First-principles data

[PET-MAD-S 1.6 (machine-learned potential)] alpha-MgH2 [P42/mnm]: B0 = 51 GPa; vs experiment: bulk modulus = 43 GPa (give or take 2, at room temperature)